Calculated properties

According to DFT (r2SCAN), Ca2CdP2 in Cmc2_1, no. 36 has a K/μ of 1.56, a longitudinal sound velocity of 5.26 km/s, a v_t of 3.10 km/s, an average sound speed v_avg of 3.43 km/s, a Debye temperature T_D of 355 K and a κ_L,min of 0.77 W/(m·K).
At the r2SCAN+U level, CrSnO2 in P63/mmc (remark: metallic, and in good metals electrons carry most of the heat) shows a K/μ of 2.26, a longitudinal sound velocity of 6.12 km/s, a v_t of 3.23 km/s, an average sound speed v_avg of 3.61 km/s, a Debye temperature T_D of 454 K and a κ_L,min of 1.2 W/(m·K).
At the DFT (r2SCAN) level, ruthenium monophosphide (RuP) in Pnma, no. 62 (remark: metallic, and in good metals electrons carry most of the heat) shows a K/μ of 2.05, a longitudinal sound velocity of 6.48 km/s, a v_t of 3.52 km/s, an average sound speed v_avg of 3.93 km/s, a Debye temperature T_D of 492 K and a κ_L,min of 1.3 W/(m·K).
According to r2SCAN+U, lithium nickel fluorosulfate (LiNi(SO4)F) in P-1, no. 2 has a K/μ of 2.09, a longitudinal sound velocity of 5.86 km/s, a v_t of 3.17 km/s, an average sound speed v_avg of 3.54 km/s, a Debye temperature T_D of 476 K and a κ_L,min of 1.4 W/(m·K).
At the DFT (r2SCAN) level, Pd3Ag3Au2 in Pmmm, no. 47 (remark: metallic, and in good metals electrons carry most of the heat) shows a K/μ of 3.73, a longitudinal sound velocity of 3.85 km/s, a v_t of 1.71 km/s, an average sound speed v_avg of 1.93 km/s, a Debye temperature T_D of 226 K and a κ_L,min of 0.63 W/(m·K).
According to DFT (r2SCAN), Y4BSe3 in Cmmm, no. 65 (remark: metallic, and in good metals electrons carry most of the heat) has a K/μ of 1.47, a longitudinal sound velocity of 5.31 km/s, a v_t of 3.17 km/s, an average sound speed v_avg of 3.51 km/s, a Debye temperature T_D of 367 K and a κ_L,min of 0.80 W/(m·K).
At the DFT (r2SCAN) level, Rb2Na2IrO4 in P2_1/c, no. 14 shows a K/μ of 2.52, a longitudinal sound velocity of 3.78 km/s, a v_t of 1.92 km/s, an average sound speed v_avg of 2.16 km/s, a Debye temperature T_D of 250 K and a κ_L,min of 0.65 W/(m·K).
According to DFT (r2SCAN), Rb3TlO3 in P2_1/c, no. 14 has a K/μ of 3.29, a longitudinal sound velocity of 2.99 km/s, a v_t of 1.39 km/s, an average sound speed v_avg of 1.57 km/s, a Debye temperature T_D of 164 K and a κ_L,min of 0.40 W/(m·K).
At the DFT (r2SCAN) level, La2MgRh4As3 in P-4m2 (remark: metallic, and in good metals electrons carry most of the heat) shows a K/μ of 3.10, a longitudinal sound velocity of 4.73 km/s, a v_t of 2.25 km/s, an average sound speed v_avg of 2.53 km/s, a Debye temperature T_D of 284 K and a κ_L,min of 0.73 W/(m·K).
According to DFT (r2SCAN), Cr3MnRh4 in I4/mmm, no. 139 (remark: metallic, and in good metals electrons carry most of the heat) has a K/μ of 1.89, a longitudinal sound velocity of 5.73 km/s, a v_t of 3.19 km/s, an average sound speed v_avg of 3.55 km/s, a Debye temperature T_D of 443 K and a κ_L,min of 1.2 W/(m·K).
According to DFT (r2SCAN), ScCo4Pd in F-43m, no. 216 (remark: metallic, and in good metals electrons carry most of the heat) has a K/μ of 2.44, a longitudinal sound velocity of 5.61 km/s, a v_t of 2.89 km/s, an average sound speed v_avg of 3.23 km/s, a Debye temperature T_D of 409 K and a κ_L,min of 1.1 W/(m·K).
According to DFT (r2SCAN), YAgSnS4 in Imma, no. 74 has a K/μ of 2.94, a longitudinal sound velocity of 4.56 km/s, a v_t of 2.21 km/s, an average sound speed v_avg of 2.48 km/s, a Debye temperature T_D of 256 K and a κ_L,min of 0.60 W/(m·K).
At the DFT (r2SCAN) level, La3Ru2Si4 in C2/m, no. 12 (remark: metallic, and in good metals electrons carry most of the heat) shows a K/μ of 2.19, a longitudinal sound velocity of 4.94 km/s, a v_t of 2.63 km/s, an average sound speed v_avg of 2.94 km/s, a Debye temperature T_D of 315 K and a κ_L,min of 0.74 W/(m·K).
According to DFT (r2SCAN), Y3Zn8 in Immm (remark: metallic, and in good metals electrons carry most of the heat) has a K/μ of 2.13, a longitudinal sound velocity of 4.47 km/s, a v_t of 2.40 km/s, an average sound speed v_avg of 2.68 km/s, a Debye temperature T_D of 300 K and a κ_L,min of 0.73 W/(m·K).
According to r2SCAN+rVV10, (C4H4N2)(C6H2O2F4) in P-1 has a K/μ of 1.99, a longitudinal sound velocity of 3.79 km/s, a v_t of 2.08 km/s, an average sound speed v_avg of 2.32 km/s, a Debye temperature T_D of 321 K and a κ_L,min of 0.96 W/(m·K).
According to DFT (r2SCAN), In2MoTeO8 in Cmmm has a K/μ of 1.69, a longitudinal sound velocity of 6.19 km/s, a v_t of 3.56 km/s, an average sound speed v_avg of 3.95 km/s, a Debye temperature T_D of 509 K and a κ_L,min of 1.4 W/(m·K).
According to DFT (r2SCAN), BaMg4Pd2 in P4_2/mnm, no. 136 (remark: metallic, and in good metals electrons carry most of the heat) has a K/μ of 2.16, a longitudinal sound velocity of 4.21 km/s, a v_t of 2.26 km/s, an average sound speed v_avg of 2.52 km/s, a Debye temperature T_D of 264 K and a κ_L,min of 0.60 W/(m·K).
According to DFT (r2SCAN), Mg14AgAl in P4/mmm, no. 123 (remark: metallic, and in good metals electrons carry most of the heat) has a K/μ of 2.76, a longitudinal sound velocity of 5.31 km/s, a v_t of 2.62 km/s, an average sound speed v_avg of 2.94 km/s, a Debye temperature T_D of 315 K and a κ_L,min of 0.76 W/(m·K).
According to DFT (r2SCAN), YMgGe in Pnma, no. 62 (remark: metallic, and in good metals electrons carry most of the heat) has a K/μ of 1.39, a longitudinal sound velocity of 5.45 km/s, a v_t of 3.30 km/s, an average sound speed v_avg of 3.65 km/s, a Debye temperature T_D of 387 K and a κ_L,min of 0.85 W/(m·K).
At the r2SCAN+U level, NiMn2V3(PO4)6 in R3, no. 146 shows a K/μ of 2.40, a longitudinal sound velocity of 7.87 km/s, a v_t of 4.08 km/s, an average sound speed v_avg of 4.56 km/s, a Debye temperature T_D of 592 K and a κ_L,min of 1.7 W/(m·K).
As measured, RuAl2 (orthorhombic TiSi2 type, Fddd) has a Debye temperature of 520 K (ceramic, from elastic constants, ultrasonic pulse echo). According to DFT (r2SCAN), RuAl2 in I4/mmm has a K/μ of 1.33, a longitudinal sound velocity of 7.69 km/s, a v_t of 4.71 km/s, an average sound speed v_avg of 5.20 km/s, a Debye temperature T_D of 647 K and a κ_L,min of 1.7 W/(m·K).
At the DFT (r2SCAN) level, Ir2CuGe in Fm-3m (remark: metallic, and in good metals electrons carry most of the heat) shows a K/μ of 3.17, a longitudinal sound velocity of 4.80 km/s, a v_t of 2.26 km/s, an average sound speed v_avg of 2.55 km/s, a Debye temperature T_D of 320 K and a κ_L,min of 0.92 W/(m·K).
According to DFT (r2SCAN), TiPtGa in P63/mmc (remark: metallic, and in good metals electrons carry most of the heat) has a K/μ of 2.87, a longitudinal sound velocity of 4.69 km/s, a v_t of 2.29 km/s, an average sound speed v_avg of 2.57 km/s, a Debye temperature T_D of 309 K and a κ_L,min of 0.84 W/(m·K).
According to DFT (r2SCAN), Pd3PtSe4 in P4_2/m, no. 84 has a K/μ of 3.68, a longitudinal sound velocity of 4.08 km/s, a v_t of 1.82 km/s, an average sound speed v_avg of 2.06 km/s, a Debye temperature T_D of 225 K and a κ_L,min of 0.58 W/(m·K).